r²SCAN run on Th₃Al₆H (P3m1) finished: calculated E_gap = 0.0 eV
r²SCAN run on LiBe₂AlSe₄ (Pc), neutral aluminum vacancy (V(Al)) finished: change in net magnetic moment per vacancy = 1 Bohr magnetons
r2SCAN+rVV10 run on RaAuBi (P-6m2), (11-20) surface finished: electron work function = 3.2 eV
r²SCAN run on Li₃OBr (Cmcm) finished: cell volume per atom = 14 Å^3/atom; vs experiment: Li3OBr (Pm-3m): volume = 13.35 Å³/atom (diffraction)
r2SCAN+rVV10 run on Ba₂Pt (0001) surface (R3̄m) finished: electron work function = 2.6 eV
r2SCAN+rVV10 run on PbPt₂O₆ (P3̄1m) finished: cell volume per atom = 13 Å^3/atom
GGA-PBE run on Ca₅Pt₂Bi (I4/mcm) finished: cell volume per atom = 29 Å^3/atom
Our DFT code (r2SCAN) run on SnSe:Li (N_Li = 10^19.41 cm⁻³, T_growth = 570 °C, anion share = 1) finished: log10 of the hole concentration in cm⁻³ = 20.18, log10 of the compensating charge concentration in cm⁻³ = 14.53, log10 of the solid solubility limit in atoms/cm³ = 20.21, supersaturation in energy terms = -0.172 eV
GGA-PBEsol run on ScNi₃Os₃P₄ (P6̄) finished: cell volume per atom = 13 Å^3/atom
r2SCAN+rVV10 run on NbRh (Pmma) finished: E_f = -0.4 eV/atom
r²SCAN run on TbNi₄Pb (F4̄3m) (remark: 4f moments left out) finished: magnetic moment per atom = 0.0 μ_B/atom
r2SCAN+rVV10 run on CdSc₂S₄ (Fd3̄m) finished: density = 3.55 g cm⁻³, formation energy with respect to competing phases = -22 meV atom⁻¹, atomization energy per atom = 4.98 eV/atom
Our DFT code (PBEsol) run on Si: silicon with 1 As, 1 F and 2 H added, and 2 Si removed, structure 051e50 finished: energy change from the start = -1.99 eV
RPBE harmonic vibrations run on Pt(111) (ε = −2%, T = 180 °C) finished: νM–CO (atop) = 496 cm-1
r²SCAN run on Pt₃Ga₂Si₄ (P3̄m1) finished: density = 9.47 g cm⁻³, formation energy with respect to competing phases = -9 meV atom⁻¹, atomization energy per atom = 5.14 eV/atom, DOS at the Fermi level = 0.20 per eV per atom
r²SCAN run on K₂Pd₃Sb (101̄1) surface (R3̄m) finished: surface energy σ = 0.6 J/m^2
r2SCAN+rVV10 run on Zr8P9Se7 (P4mm) finished: E_f = -1.3 eV/atom
r²SCAN run on NaLaTi2O6 (Cmcm) finished: area-averaged γ of the equilibrium crystal shape (ECS) = 0.72 J/m^2, proportion of the equilibrium particle surface occupied by the dominant facet type = 46 %, flatness of the equilibrium crystal shape = 1.92, Wulff shape elongation = 1.13, energy of formation of a 5 nm nanocrystal = -3.201 eV/atom
r²SCAN run on CeTi₂Si (Cmcm) finished: E_f = -0.4 eV/atom
GGA-PBEsol run on LuPdAl₂ (Cmcm) finished: density = 7.79 g cm⁻³, DOS at the Fermi level = 0.42 per eV per atom
r²SCAN run on GdRu2P2 (I4/mmm) finished: density = 8.87 g cm⁻³, atomization energy per atom = 5.79 eV/atom, DOS at the Fermi level = 0.30 per eV per atom
HSE06 multiphonon and radiative capture in SRH statistics run on Ca in a 700 nm thick Ga₁₄In₂₂N₃₆ layer doped to 2.5 × 10¹⁷ cm⁻³ finished: log10 SRH carrier lifetime = -9.31 s
r²SCAN run on Cd₄BeTe₅ (Imm2) finished: E_f = -0.5 eV/atom
r²SCAN run on LaRhGe (1 0 0) surface (Pnma) finished: surface energy σ = 1.0 J/m^2
HSE run on BiCdO₂Cl (P2₁/m) finished: calculated E_gap = 4.0 eV
VASP (PBEsol) run on ZnTe (Sb doping 10^17.5/cm³, S doping 10^17.5/cm³, growth temp. 700°C, anion share 0.5) (remark: an upper limit) finished: log10 of the compensating charge concentration in cm⁻³ = 12
Our DFT code (r2SCAN) run on 4H-SiC crystal grown in hydrogen (10^−1 bar, 1800 °C, anion share 1) with Al incorporated at 10^19.4 cm⁻³ and then heat-treated at 1200 °C (remark: hydrogen from H2 or its compound with the anion, whichever gives it the lower chemical potential) finished: log10 of the hole concentration in cm⁻³ = 18.64, acceptor ionisation energy = 0.160 eV, log10 of the compensating charge concentration in cm⁻³ = 13.38, supersaturation in energy terms = -0.735 eV
RPBE run on bimetallic Rh-on-Ir(111) system at an imposed strain ε = +1% finished: centre of gravity of the d band = -1.75 eV, min. ΔEex with the 2nd layer = 0.11 eV
Our DFT code (r2SCAN) run on WS₂ grown in a hydrogen ambient (10^−3.5 bar, 950 °C, anion share 0.6) with Nb at a doping level of 10^20.65 cm⁻³ and given a post-growth anneal at 600 °C (remark: hydrogen from H2 or its compound with the anion, whichever gives it the lower chemical potential; an upper limit) finished: log10 of the compensating charge concentration in cm⁻³ = 12
r2SCAN+D4 run on ThNF (R3̄m) finished: calculated E_gap = 2.6 eV; vs experiment: band gap = 3.0 eV (approximate experimental value)
r2SCAN+rVV10 run on AcPtSi (P4/nmm) finished: cell volume per atom = 24 Å^3/atom
r²SCAN run on MnCu4In (P63mc) finished: E_f = -0.1 eV/atom